- Ga(OH)2Cl (space group Cc): r²SCAN K0 50 GPa
- NaSr2YOs4Si4 (space group P4/mmm): r²SCAN K0 44 GPa
- Zr3Ti4Al13 (space group P4/mmm): r²SCAN K0 112 GPa
- hexagonal Laves phase MoBe2: r²SCAN K0 205 GPa
- NaNi2AlO6 (space group C2/m): r²SCAN+U+rVV10 K0 82 GPa
- Rh7AsP3 (space group I4/mmm): r²SCAN K0 176 GPa
- C40 VSi2 (space group P6422): PBEsol K0 188 GPa; vs experimental value: bulk modulus 167.2 GPa (single crystal, Hill average of measured single-crystal elastic constants)
- Ti16Ru15Sb (space group Fm-3m): PBEsol K0 224 GPa